Calculated properties

| compound | space group | case | expt. | functional | remark | result |
|---|---|---|---|---|---|---|
| CV2 | P-3m1 | +1.2% uniaxial strain along [0001] | - | PBEsol+DMFT | - | largest long-lived d-shell local moment in the paramagnetic state 0.084 μB; highest instantaneous on-site magnetic moment of the d electrons 1.773 μB; mass enhancement m*/m 1.213 |
| MgPd5Cd2 | I4/mmm | - | - | PET-MAD-S 1.6 (machine-learned potential) | - | lowest optical-branch frequency at the BZ center (negative for an imaginary mode) 100.6 cm⁻¹ |
| Sr3MgFe2O9 | P-3m1 | - | - | DD-RSH-CAM | - | total magnetic moment per atom 0.00 μ_B/atom |
| InSiO3 | P-31m | -2% uniaxial strain along [1-100] | - | mBJ | - | average electron effective mass 0.46 m₀ |
| GeAsSe | Pnna | (001) in-plane biaxial strain of +2.25%, no out-of-plane cell relaxation | - | r2SCAN+D3(BJ) | - | average electron effective mass 0.38 m₀ |
| RbTiBr3 | P63/mmc | ε_biax = -1.6% in the (11-20) plane | - | PBEsol | doubtful | spin polarization P close to the Fermi level 73.36 % |
| SiTe | C2 | +0.5% [100] uniaxial strain | - | r2SCAN+D4 | - | calculated Eg^dir 0.702 eV |
| FeSbO4 | I41md | ε_biax = -2.4% in the (001) plane | - | HSE03 | - | total magnetic moment per atom 0.00 μ_B/atom |
| Co3Al2Si | P4/mmm | spins ferromagnetic | - | PBEsol | - | ΔEf -0.64 eV/atom |
| ordered GeS0.2SeTe0.8 | P3m1 | - | - | r2SCAN+D3(BJ) | - | density of electronic states g(E) within roughly 0.4 eV on either side of the Fermi level 0.424 states/eV per atom |
| Sr2PdAg | P4/mmm | - | - | vdW-DF2 | - | ΔEf -0.72 eV/atom |
| ordered PbCd0.5Zn0.5Se2 | Pm | - | - | PET-OMat-S (machine-learned potential) | - | volume 32.6 Å³/atom |
| Cr5Re2 | I4/mmm | - | - | PET-OMat-S (machine-learned potential) | - | ΔEf 0.04 eV/atom |
| IrPtRh4Ni2Al8 | Imm2 | -3% [001] uniaxial strain | - | MACE-MPA-0 (machine-learned potential) | - | strain energy 7.444 meV per atom; longitudinal stress in uniaxial tension (+) or compression (−) -5.542 GPa |
| Ba2BiTaO6 | C2/m | ε_biax = -3% in the (010) plane | - | HSE06 | - | longest Ba bond length in the first coordination shell 2.782 angstrom; εzz (z normal to the (010) plane) 2.592 % |
| Ga3PAs2 | I-4m2 | - | - | MN15 | - | calculated Eg^dir 3.147 eV |
| Fe7Co2Al3 | C2/m | - | - | EAM (force field) | without LO-TO splitting | highest phonon wavenumber at q = 0 (without LO–TO splitting) 352 cm⁻¹ |
| V7Ru | I4/mmm | - | - | r2SCAN | - | density 7.217 g/cm3; mean nearest-neighbour (NN) spacing 2.551 angstrom; lattice constant a 4.211 angstrom; c-axis lattice parameter 11.88 angstrom; ⟨d⟩ from the Ru site to its 8 NNs 2.576 angstrom |
| Mn2Ga5 | P4/mbm | pressurized to 3 GPa | Mn2Ga5 (P4/mbm) at ambient pressure: volume = 15.19 Å³/atom (293 K, diffraction) | PBEsol | - | volume 14.0 Å³/atom |
| Hf2Ir2Co2ZnIn | P-4m2 | - | - | TPSS | - | volume 15.3 Å³/atom |
| LaPtSi2 | Cmcm | - | - | HSE06 | - | volume 19.5 Å³/atom |
| BaMgCdGa2 | F222 | - | - | r2SCAN | - | ΔEf -0.42 eV/atom |
| beta-SnS | Cmcm | -1.6% uniaxial strain along [010] | - | SCAN | - | median optical transition energy 2.731 eV |
| Pt5Ag3 | R-3m | - | - | EAM (force field) | - | volume 15.1 Å³/atom |
| HfNb2Pd15Si3 | Cmmm | -1.6% uniaxial strain along [010] | - | r2SCAN | - | calculated bandgap 0.00 eV |
| anti-K2NiF4-type Ca4Bi2O | - | applied [001]–[100] shear of +3.6% | - | vdW-DF-C09 | - | calculated Eg^dir 1.128 eV |
| HfAlGe | Cmcm | - | - | SOGGA | - | density of electronic states g(E) within roughly 0.2 eV on either side of the Fermi level 0.430 states/eV per atom |
| Al4Zr2C5 | R-3m | +0.5% [1-100] uniaxial strain | unstrained Al4Zr2C5 (R3m): volume = 11.86 Å³/atom (diffraction) | r2SCAN | - | volume 12.0 Å³/atom |
| Ag2Co5Cu | Cmmm | - | - | PBEsol | - | G_VRH 64.47 GPa; aggregate Young's modulus Y (VRH) 173.3 GPa; Poisson's ratio (Voigt–Reuss–Hill average) 0.344; vL (polycrystal) 5.252 km s⁻¹; shear sound speed (polycrystalline) 2.563 km s⁻¹; θD from elastic constants 373.0 K |
| YFeTl5 | I4/mmm | - | - | AM05 | - | density of electronic states g(E) within roughly 0.4 eV on either side of the Fermi level 0.583 states/eV per atom; largest on-site spin moment 2.283 μB |
| Ca2IrGaO6 | C2/m | - | - | LDA | doubtful: it includes the strain energy of another functional's geometry | ΔEf -2.45 eV/atom |
| TaRhCu2Ni2 | Imm2 | - | - | PET-OMat-S (machine-learned potential) | - | incompressibility 214 GPa |